Simulation summary

## Cs2CaTe2 (Ibam)
DD-PBE0 results
calculated bandgap: 3.76 eV

## CdZnSSe (Pmm2, orthorhombic)
HSE06 hybrid DFT results
calculated bandgap: 2.02 eV
observed: Cd0.5Zn0.5S0.5Se0.5 (wurtzite, P63mc): band gap 2.43 eV (film, 300 K, optical transmission)

## NiSn (P63/mmc)
optB88-vdW results
calculated bandgap: 0.00 eV

## monoclinic nickel diphosphide (C2/c, monoclinic)
DFT-LDA results
calculated bandgap: 0.36 eV
observed: optical gap 0.73 eV (300 K, direct)

## TlNaAg2Se2 (P-3m1, trigonal), in the unit cell of KNaAg2Se2
HSE06 hybrid DFT results
calculated bandgap: 0.70 eV

## AgGeSeS2 (C2/m, monoclinic), biaxially strained by +3% in the (001) plane
r2SCAN+D3(BJ) results
calculated bandgap: 0.00 eV

## TaVRu2 (P4/mmm, tetragonal), in the unit cell of ZrVRu2
HSE12s results
calculated bandgap: 0.00 eV

## VSnS2Se2 (P-3m1, trigonal)
r2SCAN+D3(BJ) results
calculated bandgap: 0.00 eV

## C40 moly disilicide, biaxially strained by +1.2% in the (10-10) plane
B1WC results
calculated bandgap: 0.75 eV

## Al4GaN5 (Immm), -3.6% biaxial strain in the (001) plane
vdW-DF-cx results
calculated bandgap: 3.07 eV

## copper germanium telluride (Cu2GeTe3) (Imm2, orthorhombic)
HISS results
calculated bandgap: 0.00 eV

## Hf4TaNbC6 (C2/m, monoclinic)
HISS results
calculated bandgap: 0.00 eV

## SrTiPt2Al (I-4m2, tetragonal)
rVV10 results
calculated bandgap: 0.00 eV

## rock-salt columbium carbide, +5.4% shear, axes [110] and [001]
r2SCAN meta-GGA results
calculated bandgap: 0.00 eV
observed: unstrained NbC (NaCl type, Fm-3m): band gap 0 eV (a metal, no gap)

## KTaF6 (Fm-3m)
N12-SX results
calculated bandgap: 8.91 eV

## silver tantalate (AgTaO3) (C2/m, monoclinic), biaxially strained by -0.8% in the (010) plane
DFT (PBEsol) results
calculated bandgap: 1.87 eV

## La2Rh (P-3m1, trigonal)
SOGGA results
calculated bandgap: 0.00 eV

## MgLaAu2Zn2 (P-3m1, trigonal)
revTPSS results
calculated bandgap: 0.00 eV

## Ca2ScO3 (Immm, orthorhombic)
DFT (PBEsol) results
calculated bandgap: 0.00 eV

## InAl3AsSb3 (R3m, rhombohedral)
B3PW91 results
calculated bandgap: 1.37 eV

## InGaBP3 (P3m1, trigonal)
GW (G0W0@PBEsol) results
calculated bandgap: 0.72 eV

## Ta3B2 (P4/mbm)
HSE06 hybrid DFT results
calculated bandgap: 0.00 eV

## Ti5S2Se6Te2 (P3m1, trigonal), (0001) plane strained biaxially by +2%, remaining dimensions unchanged
rVV10 results
calculated bandgap: 0.00 eV

## Mo2SSeTe2 (R3m), -1.2% biaxial strain in the (0001) plane
DFT-LDA results
calculated bandgap: 0.35 eV